Task: estimate the DFT-PBEsol result for NiPtF6 (P312, No. 149).
Answer: largest local magnetic moment (spin contribution) 1.588 μ_B

Q: What does mTASK give for C14H12CoN2O10 (P-1, No. 2) (external pressure of 4 GPa)?
A: The largest local magnetic moment (spin contribution) is 2.783 μ_B.

Q: What does DFT-HSE06 give for V4CdO10 (Amm2, No. 38) (uniaxial ε_[001] = +1.5%, ε⊥ = 0)?
A: The largest local magnetic moment (spin contribution) is 0.778 μ_B.

Task: estimate the DFT-PBEsol result for Ba3Tb2O5Cl2 (I4/mmm, No. 139) (under biaxial strain of +2.4% in the (110) plane).
Answer: largest local magnetic moment (spin contribution) 5.767 μ_B, strain energy 9.160 meV/atom and mean in-plane normal stress in the tension-positive convention 2.872 GPa

Task: estimate the DFT-r2SCAN result for Y3Co3Sn (Cmcm, No. 63) (remark: doubtful: two programs disagree under PBEsol).
Answer: largest local magnetic moment (spin contribution) 1.417 μ_B

Task: estimate the LDA+U result for C18H19F2FeN6O3S2 (Cc).
Answer: largest local magnetic moment (spin contribution) 4.152 μ_B

Q: What does DFT-PBEsol give for barium manganese arsenide (BaMn2As2) (I4/mmm, No. 139) ((100) biaxial strain, ε∥ = +2%, ε⊥ = 0)?
A: The largest local magnetic moment (spin contribution) is 3.309 μ_B, the strain energy is 6.335 meV/atom and the mean in-plane normal stress in the tension-positive convention is 2.441 GPa.
When unstrained BaMn2As2 (tetragonal ThCr2Si2-type, I4/mmm) is measured, the ordered moment is 3.88 μB (for Mn, 10 K, neutron powder diffraction).

Task: estimate the HISS result for uranium nitride chloride (UNCl) (P4/nmm, No. 129) (under uniaxial strain of +3% in the [001] direction).
Answer: largest local magnetic moment (spin contribution) 1.589 μ_B